DFT results

[PBEsol] clausthalite (PbSe): bulk modulus B = 54 GPa [experimental value: bulk modulus 54.1 GPa (298 K)]
[PBEsol] AlN, ε_[11-20] = +1.5%, uniaxial: longitudinal sound velocity v_l (polycrystalline) = 10.47 km/s, aggregate shear-wave velocity V_S = 6.060 km/s, Debye temperature Θ_D from the average sound velocity = 913.0 K [experimental value: unstrained AlN (P63mc): longitudinal speed of sound 10.45 km/s (ceramic, sintered, 1-2% porosity, typical value), transverse speed of sound 6.396 km/s (single crystal, average of measured single-crystal elastic constants), Debye temperature 1150 K (298 K)]